| Compound | Space group | Case | Theory | Remark | Result | measured |
|---|---|---|---|---|---|---|
| Pt<sub>3</sub>PdGe<sub>2</sub>Si<sub>2</sub> | Pm, #6 | -1.6% strain applied along the [100] axis | r²SCAN+rVV10 | - | theoretical bandgap 0.00 eV | - |
| LaYSc<sub>2</sub>O<sub>6</sub> | P4/mmm, #123 | - | PBEsol | - | mean atomic volume 12.8 Å3/atom | - |
| InAl5Sb6 | C222 | +1.2% uniaxial strain along [100] | HSE06@PBE | - | theoretical bandgap 1.63 eV | - |
| AgBSi | P6<sub>3</sub>/mmc, #194 | P = 7.5 GPa | PBEsol | - | a-axis lattice constant 3.389 angstrom; lattice parameter c 7.810 angstrom; mass density 6.273 g/cm3; mean nearest-neighbour (NN) spacing 2.226 angstrom; minimum first-shell distance around Si 1.957 angstrom; longest Si–neighbour distance in the first coordination sphere 1.957 angstrom | - |
| Li<sub>2</sub>MnV<sub>3</sub>O<sub>8</sub> | P6<sub>3</sub>mc, #186 | - | r2SCAN | - | total magnetic moment per atom 0.57 Bohr magnetons per atom | - |
| WS2 | P63/mmc | - | LDA | without LO-TO splitting | highest Γ-point phonon frequency 444 cm⁻¹ | highest zone-centre phonon 438.3 cm⁻¹ (powder, 300 K, infrared reflectance) |
| TaRuRhCo | Pmmm, #47 | P = 7.5 GPa | r²SCAN+rVV10 | - | mean atomic volume 13.2 Å3/atom | - |
| Ru<sub>3</sub>Rh | P-6m2, #187 | - | PBEsol | - | C<sub>13</sub> 186.7 GPa; C<sub>33</sub> 656.9 GPa; C<sub>44</sub> 159.8 GPa; Poisson's ratio (Hill) 0.264; polycrystalline P-wave velocity 6.848 km/s; v<sub>t</sub> (polycrystal) 3.878 km/s | - |